DFT results

Within PBEsol, cubic perovskite BaZrO$_3$ is found to have a theoretical electronic band gap of 3.13 eV. When it is measured, the band gap is 5.3 eV (cubic perovskite).
Within rev-vdW-DF2, an ultrathin sheet of TaS$_2$ (space group R-3m) (1 layer) is found to have a theoretical electronic band gap of 0.00 eV.
An ultrathin sheet of orthorhombic GeS (space group Pnma) (4 layers) was studied in HSE06, where its theoretical electronic band gap equals 1.94 eV. When GeS (Pnma) is measured, the band gap is 1.6 eV (nanostructure, 60 layers, absorption edge).
Within HSE06@PBE, the (11-20) surface of ZnGaPS (space group R3m) (5.7 Å film) is found to have a theoretical electronic band gap of 2.00 eV.
HfZr$_2$TiO$_8$ (space group P-1) was studied in GW (G0W0 from PBE), where its theoretical electronic band gap equals 4.11 eV.
TiWGe$_2$Si$_2$ (space group C2) was studied in r²SCAN+rVV10, where its theoretical electronic band gap equals 0.00 eV.
The (10-10) surface of Al2S3 (space group R-3c) (3.5 Å film) was studied in HSE06, where its theoretical electronic band gap equals 4.08 eV. When bulk Al2S3 (wurtzite) is measured, the band gap is 4.1 eV (298 K).
Within HSE06, K2Ga3 (space group I4/mmm) is found to have a theoretical electronic band gap of 0.71 eV.
The (11-20) surface of NaBiSeTe (space group R3m) (8.7 Å film) was studied in HSE06, where its theoretical electronic band gap equals 2.00 eV.
PtNiAl$_2$ (space group P2$_1$) was studied in PBE, where its theoretical electronic band gap equals 0.00 eV.
Within HSE06@PBE, the (100) surface of SiGe (space group Pmma) (7.9 Å film, hydrogen-capped) is found to have a theoretical electronic band gap of 1.89 eV. In experiments on Si0.5Ge0.5 (alloy, amorphous), the optical gap is 1.45 eV (film, hydrogenated a-Si,Ge:H, about 50 at.% Ge, glow discharge, Tauc plot).
BaCaTi$_2$O$_6$ (space group Cm) was studied in HSEsol, where its theoretical electronic band gap equals 3.48 eV.
Within HSEsol, HfTiGe$_2$O$_8$ (space group I-4m2) is found to have a theoretical electronic band gap of 4.30 eV.
K$_2$TiF$_6$ (space group P-3m1) was studied in GW (G0W0 from PBEsol), where its theoretical electronic band gap equals 8.78 eV.
Within BLYP+D3(BJ), the (110) surface of zinc-blende ZnSe (8.0 Å film) is found to have a theoretical electronic band gap of 1.98 eV. Measurements on bulk ZnSe (F-43m) find a band gap of 2.67 eV (300 K, direct).
Within HSE06@PBE, LiSrCa$_3$GaAs$_4$ (space group Cm) is found to have a theoretical electronic band gap of 0.70 eV.
An ultrathin sheet of BiSbSe$_3$ (space group R3m) (3 layers) was studied in HSEsol, where its theoretical electronic band gap equals 0.66 eV.
Within PBE, the (11-20) surface of Sc$_3$AlN$_4$ (space group R-3m) (7.8 Å film) is found to have a theoretical electronic band gap of 0.27 eV.
Within PBEsol, the (11-20) surface of TiNb2MoN4 (space group P-6m2) (4.4 Å film) is found to have a theoretical electronic band gap of 0.00 eV.
Within PBEsol, the (0001) surface of InGaO$_3$ (space group R-3) (4.7 Å film) is found to have a theoretical electronic band gap of 1.32 eV. In experiments on bulk InGaO3 (β-Ga2O3 type, C2/m), the band gap is 3.3 eV (approximate).
Within PBE, SnSe$_2$ (space group Fd-3m) is found to have a theoretical electronic band gap of 0.36 eV. Experimentally, SnSe2 (phase not stated) has a band gap of 1.0 eV (single crystal, indirect, forbidden transitions, optical absorption).
Within PBE, ZnSnBi$_2$ (space group R3m) is found to have a theoretical electronic band gap of 0.00 eV.
Within PBE, the (110) surface of NaCl-type LaSb (4.6 Å film) is found to have a theoretical electronic band gap of 0.82 eV. In the lab, bulk LaSb (NaCl type, Fm-3m) shows a band gap of 0 eV (a metal, no gap).
Within rSCAN, GaTe (space group R3m) is found to have a theoretical electronic band gap of 0.62 eV. As measured, GaTe (layered, C2/m) has a band gap of 1.8 eV (0 K).